Within r2SCAN, GaTaRh2 (space group Fm-3m, cubic) is found to have a D_calc of 12.73 g/cc, a decomposition energy (negative if stable) of 125 meV atom⁻¹, a cohesive energy of the solid of 6.01 eV/atom and a density of states at the Fermi level of 0.93 per eV per atom.
Within rev-vdW-DF2, mitrofanovite Pt3Te4 (space group R-3m, rhombohedral) is found to have a mean atomic volume of 24 Å³/atom. Experimentally, Pt3Te4 (R-3m) has a volume of 23.21 Å³/atom (diffraction).
zinc-blende GaSb (space group F-43m) was studied in HSEsol, where its magnetic moment equals 0.0 μ_B/atom.
Within HSE06, PdBi3Ge6O18 (space group P1, triclinic) is found to have a calculated VBM–CBM gap of 2.2 eV.
α-Al8Cr5 was studied in r2SCAN, where its incompressibility equals 92 GPa.
Within r2SCAN, Al4Zr2C5 (space group R-3m, rhombohedral) is found to have a mean atomic volume of 12 Å³/atom. As measured, Al4Zr2C5 (R3m) has a volume of 11.86 Å³/atom (diffraction).
The (11-20) face of FeSr4O6 (space group R-3c, rhombohedral) was studied in r2SCAN, where its r2SCAN E_ads(CH4, molecular) equals -0.17 eV.
Within r2SCAN, MoScB4 (space group P6/mmm, hexagonal) is found to have a mean atomic volume of 9 Å³/atom.
Within r2SCAN+rVV10, Hf6IrMo11O48 (space group Cm) (remark: the magnetic order is undecided) is found to have a magnetic moment of 0.0 μ_B/atom.
Within PBEsol+U+V (U and V by linear response), CaV2O10P2 (space group Fdd2, orthorhombic) (element: V) is found to have an Eg (PBEsol+U+V) of 3.54 eV.
Within r2SCAN+U, FeZnGe2O6 (space group C2/c, monoclinic) is found to have a calculated VBM–CBM gap of 0.9 eV.
Sc5Ir4Ag (space group P4/mmm) was studied in r2SCAN, where its magnetic moment equals 0.0 μ_B/atom.